[RPBE] GeSiO4 [No. 65], ε_biax = +1% in the (100) plane: cell volume per atom = 9.3 Å^3/atom
[PBEsol] Pd2RuNiGe2 [P-6m2]: formation energy = -0.28 eV atom⁻¹
[HSE06@PBE] InGaO3 [No. 148], ε_biax = +2.4% in the (0001) plane: calculated direct band gap = 2.764 eV; vs observed: unstrained InGaO3 (β-Ga2O3 type, C2/m): band gap = 3.3 eV (approximate)
[PBEsol] Cs2LiGaH4F2 [No. 12], under uniaxial strain of +2% in the [001] direction, other dimensions fixed (remark: without LO-TO splitting): highest Γ-point phonon frequency = 1485 1/cm
[r²SCAN+D3(BJ)] Pt2SSe3 [Pm], Pm order with 42% unlike pairs: cell volume per atom = 20.5 Å^3/atom
[HSE06@PBE] Li2TaNbO6 [R3], -2% biaxial strain in the (0001) plane: calculated direct band gap = 5.551 eV
[PET-OMat-S (machine-learned potential)] Ru4GeSi3 [No. 146], ε_biax = -3% in the (0001) plane: cell volume per atom = 13.1 Å^3/atom
[PBEsol] ZnGa2Se2Te2 [No. 5]: formation energy = -0.46 eV atom⁻¹
[SevenNet-0 (machine-learned potential)] γ′-Cu3Al: relative total energy (Pmmm phase taken as zero) = -36.75 meV/atom
[HSE06@PBE] MgZn2O3 [No. 156]: calculated band gap = 2.95 eV; vs observed: MgZn2O3 (alloy, P63mc): band gap = 3.99 eV (film, optical transmission)
[PET-OMAD-S (machine-learned potential)] YScIn2N4 [Pm] (remark: without LO-TO splitting): highest Γ-point phonon frequency = 608 1/cm
[PBE] VFeNiGe [No. 216] (remark: doubtful): net spin moment = 0.27 μB/atom